{"compound": "UGaSi", "space_group": "Imma", "method": "r²SCAN", "formation energy per atom [eV/atom]": -0.43}
{"compound": "Pt7Rh2Te8", "space_group": "R3m", "method": "r2SCAN+rVV10", "volume [Å³/atom]": 22.0}
{"compound": "Ba2CuS(0001)", "space_group": "P-3m1", "method": "GGA-PBE", "workfunction [eV]": 3.05}
{"compound": "normal spinel magnesium gallium oxide", "method": "r²SCAN", "calculated E_g^dir [eV]": 4.11}
{"compound": "Al2O3: α-Al2O3 with 1 Ga and 1 O added, and 1 Al removed, structure 574e94", "method": "Our DFT code (PBEsol)", "energy relative to the starting structure [eV]": -0.33}
{"compound": "LaRhBi", "space_group": "Pnma", "method": "r²SCAN", "volume [Å³/atom]": 24.7}
{"compound": "F–Si(O)(O)–O–Si–SH dimer under +0.5% strain", "method": "Quantum ESPRESSO (PBE, equivalent core)", "O 1s core-level shift [eV]": -0.06, "Si 2p CLS (right atom) [eV]": 1.53}
{"compound": "rock-salt europium sulphide", "space_group": "Fm-3m", "observed": "saturation magnetisation 1.488 T (0 K)", "method": "HSE06", "maximum atomic magnetic moment μ_max [Bohr magnetons]": 6.89, "saturation magnetization [T]": 1.53, "lowest energy among non-FM spin configurations, referenced to FM [meV per magnetic atom]": 5}
{"compound": "TiNb5B6S6", "space_group": "P31m", "method": "r²SCAN", "mass density [g/cc]": 4.90, "E_coh [eV/atom]": 6.16, "total DOS at the Fermi energy [per eV per atom]": 0.21}
{"compound": "Zn2ZrGe4O12", "space_group": "P4/nbm", "method": "r²SCAN", "net magnetic moment μ [Bohr magnetons per atom]": 0.00}
{"compound": "Mg3ZnO4", "space_group": "P4/mmm", "method": "r²SCAN", "net magnetic moment μ [Bohr magnetons per atom]": 0.00}
{"compound": "gallium mononitride", "method": "the study of doping limits (r2SCAN, against HSE06's band edges)", "p-type dopability limit above the valence band edge [eV]": 0.07, "n-type dopability limit below the conduction-band minimum (CBM) [eV]": -1.29}
{"compound": "AcAlN2", "space_group": "P4/nmm", "method": "r2SCAN+rVV10", "formation energy per atom [eV/atom]": -1.46}
{"compound": "CeAgSi", "space_group": "P-62m", "method": "r²SCAN", "formation energy per atom [eV/atom]": -0.52}
{"compound": "Th3RuSb3", "space_group": "I-4m2", "method": "LDA", "mass density [g/cc]": 9.80, "total DOS at the Fermi energy [per eV per atom]": 0.47}
{"compound": "Ti3SnB", "space_group": "Pm-3m", "method": "r2SCAN+rVV10", "formation energy per atom [eV/atom]": -0.55}
{"compound": "rubidium hexafluorozirconate", "space_group": "Immm", "method": "r²SCAN", "formation energy per atom [eV/atom]": -3.61}
{"compound": "MnCu3Be4", "space_group": "Im-3m", "method": "r²SCAN", "mass density [g/cc]": 5.97, "energy above the convex hull of competing phases [meV atom⁻¹]": 77, "E_coh [eV/atom]": 3.83, "total DOS at the Fermi energy [per eV per atom]": 0.47}
{"compound": "K2HgO2", "space_group": "I4/mmm", "method": "HSE06", "calculated E_g^dir [eV]": 3.69}
{"compound": "niobium diphosphide(10-1)", "space_group": "C2/m", "method": "r²SCAN", "workfunction [eV]": 5.32}
{"compound": "Be2SiO4", "space_group": "I-42d", "observed": "Be2SiO4 (R-3): band gap 8.5 eV (single crystal, 300 K, estimate from VUV reflection and luminescence excitation spectra)", "method": "HSE06", "calculated E_g [eV]": 8.05}
{"compound": "InPS4", "space_group": "C2/m", "observed": "InPS4 (I-4): band gap 3.44 eV", "method": "r2SCAN+rVV10", "calculated E_g [eV]": 1.69}
{"compound": "SrCaNi", "space_group": "P-62m", "method": "a learned potential, on a structure that the potential relaxed and DFT didn't", "volume after relaxation with a machine-learning interatomic potential instead of DFT [Å³/atom]": 28.71, "E_f (MLIP energy and geometry, not DFT-relaxed) [eV/atom]": 0.038, "energy relative to competing phases from a machine-learning potential, on a geometry optimized with the potential but not with DFT [meV atom⁻¹]": 112}
{"compound": "4H polytype of SiC containing 10^20.5 Al dopant atoms/cm³ after 2200 °C growth in a 10^−4 bar hydrogen ambient with anion share 1 followed by annealing at 1675 °C", "method": "HSE06 defect energies in mass action", "remark": "hydrogen from H2 or its compound with the anion, whichever gives it the lower chemical potential", "log10 of the hole concentration in cm⁻³": 19.75, "common logarithm of the solubility per cubic centimeter": 20.30, "thermodynamic supersaturation [eV]": 0.206}